Calculated properties

stishovite (SiO2) [P42/mnm], at 6 GPa
functional: DFT-PBE
volumetric change: -2.137 %

antimony [R-3m, rhombohedral]
functional: r2SCAN+D4
remark: doubtful
density of states within about 0.4 eV of the Fermi energy: 0.406 states/eV per atom
energy relative to the R-3m phase: 9.17 meV atom⁻¹

silver iodide [Fm-3m, cubic]
functional: DFT (LDA)
cell volume per atom: 25.7 Å³/atom
observed: AgI (P6mm): volume = 34.45 Å³/atom (diffraction)

stage-1 rubidium graphite
functional: RPBE
cell volume per atom: 14.1 Å³/atom